Calculated properties

Q: What does GGA-PBE give for NiSbS (P213) (+0.8% biaxial strain in the (001) plane)?
A: The density of states within about 0.4 eV of the Fermi level is 0.450 states/eV per atom.

Q: What does optB88-vdW give for trigonal Hf2SSeTe2 (P3m1, trigonal) (P3m1 order with 10% unlike pairs) (remark: doubtful: it includes the strain energy of another functional's geometry)?
A: The energy relative to the P3m1 order with 20% unlike pairs is 2.842 meV/atom.

Q: What does DFT-LDA give for cubic YSn3 (Fm-3m, cubic) (at 3 GPa)?
A: The density of states within about 0.2 eV of the Fermi level is 0.708 states/eV per atom.

Task: estimate the GGA-PBEsol result for tetragonal Li4SrSe2Br2 (P4/mmm, tetragonal).
Answer: volume 25 Å³ per atom

Task: estimate the mBJ result for rhombohedral trinickel tellurate (Ni3TeO6) (R3, rhombohedral) (spins alternating (10-10) planes).
Answer: largest spin moment on one atom 1.807 μB
Experiment gives Ni3TeO6 (R3) an ordered moment of 2.03 μB (for Ni, neutron powder diffraction).

Task: estimate the DFT-LDA result for monoclinic AlBP2 (C2/m, monoclinic) (+2% uniaxial strain along [010]).
Answer: density of states within about 0.4 eV of the Fermi level 0.084 states/eV per atom

Q: What does GGA-PBEsol give for trigonal mercury(II) telluride (HgTe) (P3_221, trigonal) (-1.5% uniaxial strain along [1-100])?
A: The lattice constant a is 4.466 Å, the lattice constant c is 10.22 Å, the density is 9.171 g/cm³, the mean distance to the nearest neighbour is 2.746 Å, the shortest distance from Hg to its first shell of neighbours is 2.746 Å and the longest distance from Hg to its first shell of neighbours is 3.113 Å.
In experiments on unstrained HgTe (coloradoite, F-43m), the density is 8.07 g/cm³ (natural mineral).

Q: What does PET-MAD-S 1.6 (machine-learned potential) give for Ba3Zr3Sn2C2 (P-4m2)?
A: The volume is 26 Å³ per atom.

Q: What does GGA-PBE give for rhombohedral Na2Nb2O3Se3 (R3, rhombohedral)?
A: The lattice constant a is 6.181 Å, the lattice constant c is 16.87 Å, the density is 4.610 g/cm³ and the mean distance to the nearest neighbour is 2.229 Å.

Q: What does r²SCAN give for SiSn (F-43m)?
A: The energy of formation is 0.1 eV per atom.

Task: estimate the AM05 result for cubic Ru2FePb (Fm-3m, cubic) (remark: doubtful).
Answer: density of states within about 0.2 eV of the Fermi level 0.641 states/eV per atom and spin polarisation near the Fermi level 36.35 %

Q: What does GW (G0W0@PBE) give for tetragonal zirconium(IV) oxide (ZrO2) (P4_2/nmc, tetragonal) (+2% uniaxial strain along [100])?
A: The theoretical smallest direct gap is 5.537 eV.
Experiment gives ZrO2 (tetragonal, P42/nmc) a smallest direct gap of 5.87 eV (film, nanostructure, 5 nm layers in Al2O3 nanolaminate, Al2O3 absorption subtracted, optical transmission and reflection).

Q: What does rVV10 give for monoclinic SnGe4SeTe4 (Cm, monoclinic) (-3% biaxial strain in the (100) plane)?
A: The volume is 29 Å³ per atom.

Task: estimate the GGA-PBEsol result for rhombohedral ScAlN2 (R3m, rhombohedral) (at 1.5 GPa).
Answer: volume 12 Å³ per atom

Task: estimate the GGA-PBEsol result for rhombohedral MgZnSi2O6 (R3, rhombohedral).
Answer: lowest optical phonon at the zone centre (negative if imaginary) 154.0 cm⁻¹

Q: What does PET-OMat-S (machine-learned potential) give for hexagonal LaNiLi (P-62m, hexagonal)?
A: The energy of formation is -0.2 eV per atom.

Q: What does GGA-PBE give for stumpflite (PtSb)?
A: The density of states within about 0.2 eV of the Fermi level is 0.486 states/eV per atom, the mean Fermi velocity is 7.438 10⁵ m/s, the shear modulus (Hill average) is 32.03 GPa, the Young's modulus (Hill average) is 88.49 GPa, the elastic constant C11 is 163.1 GPa and the elastic constant C12 is 107.6 GPa.

Task: estimate the SCAN result for hexagonal AlPNAs (P-6m2, hexagonal) (on the lattice of AlBNAs).
Answer: density of states within about 0.2 eV of the Fermi level 0.202 states/eV per atom and mean Fermi velocity 12.73 10⁵ m/s

Q: What does GGA-PBE give for cubic cadmium monosulfide (F-43m, cubic) (remark: doubtful)?
A: The mean electron mass is 0.12 electron masses.
Experiment gives CdS (phase not stated) an electron mass of 0.2 m_e (isotropic).

Q: What does AM05 give for CaAgCoAs2 (I-4m2) (-1.5% biaxial strain in the (001) plane, other dimensions held)?
A: The density of states within about 0.4 eV of the Fermi level is 0.715 states/eV per atom and the largest spin moment on one atom is 1.052 μB.

Q: What does PET-OMat-S (machine-learned potential) give for LiTi3S6 (P-3m1) (remark: doubtful: it includes the strain energy of another functional's geometry)?
A: The energy of formation is -1.3 eV per atom.

Q: What does optB88-vdW give for InSb2AlN4 (P3m1)?
A: The energy of formation is 0.1 eV per atom.

Q: What does DFT-LDA give for BiFeTe3 (Pm-3m) (remark: doubtful)?
A: The energy of formation is 0.2 eV per atom.

Q: What does GGA-PBEsol give for rock salt chromium(III) nitride (Fm-3m, cubic) (remark: not the ground state)?
A: The bulk modulus is 223 GPa.
Measurements on CrN (Fm-3m) find a bulk modulus of 257 GPa (powder, 300 K, synchrotron X-ray diffraction in a large-volume press).

Q: What does GW (G0W0@PBE) give for Sn3S4Se2 (Cm) (-2.25% biaxial strain in the (001) plane)?
A: The theoretical smallest direct gap is 1.628 eV.

Q: What does GGA-PBEsol give for cubic Hf3TiN4 (Pm-3m, cubic) (+1.5% biaxial strain in the (001) plane)?
A: The density of states within about 0.2 eV of the Fermi level is 0.390 states/eV per atom.

Q: What does GGA-PBEsol give for orthorhombic Co3Ag3Sn2 (Pmm2, orthorhombic)?
A: The net moment is 0.5 μB per atom.

Q: What does r²SCAN give for hexagonal TaNbC2 (P-6m2, hexagonal)?
A: The energy of formation is -0.6 eV per atom.

Task: estimate the DFT-LDA result for LiCd7 (P-6m2).
Answer: density of states within about 0.2 eV of the Fermi level 0.290 states/eV per atom

Q: What does GGA-PBE give for L12 Fe3Pd (Pm-3m, cubic) (at 3 GPa, started as Pm-3m)?
A: The density of states within about 0.2 eV of the Fermi level is 1.097 states/eV per atom, the mean Fermi velocity is 2.850 10⁵ m/s, the spin polarisation near the Fermi level is -75.29 % and the largest spin moment on one atom is 2.699 μB.

Task: estimate the GGA-PBE result for monoclinic HfZr3Se8 (C2/m, monoclinic) (+1.8% shear strain between [100] and [010]).
Answer: energy relative to the unstrained cell 1.250 meV/atom and shear stress 1.030 GPa

Task: estimate the revPBE result for rhombohedral KNbSe3 (R3m, rhombohedral) (at 3 GPa) (remark: doubtful: the gap is so narrow that the bands may be crossed or inverted).
Answer: theoretical band gap 0.0 eV